Simulation summary

crystal  space group  method  remark  result  experiment
dimolybdenum carbide  P-31m, trigonal  r2SCAN  -  shear modulus 154.4 GPa; Young's modulus 398 GPa  Mo2C (Pbcn): shear modulus 139 GPa (ultrasonic pulse-echo); Mo2C (phase not stated): Young's modulus 540 GPa
Ge2V3S6  R-3, rhombohedral  r2SCAN  -  density 3.95 g/cm³; energy above competing phases 53 meV/atom; cohesive energy 4.48 eV/atom  -
SrCoPdP2  C2/m, monoclinic  r2SCAN  the magnetic order is undecided  largest atomic moment 0.88 μB; magnetisation 0.00 T; size of the spin polarisation at Fermi level 0.00 %; lead of parallel spins over the best other order -0.5 meV per magnetic atom  -
BaCuRuO5  P4_2/mmc, tetragonal  r2SCAN  -  calculated band gap 0.79 eV  -
LaCr3  Cmcm  r2SCAN  -  density 6.00 g/cm³; energy above competing phases 57 meV/atom; cohesive energy 3.54 eV/atom; states at Fermi level 0.46 per eV per atom  -
BaCdPF  P4/nmm, tetragonal  diffusion Monte Carlo on cohesion (with LDA's fixed nodes, against r2SCAN)  -  correction by diffusion Monte Carlo to the cohesive energy -0.14 eV per atom  -
Cu3Sn2O5  C2/m  r2SCAN+rVV10  -  volume 11.8 Å³ per atom  -
MoCuAsS  R3m, rhombohedral  HSE06  -  calculated least direct gap 1.69 eV  -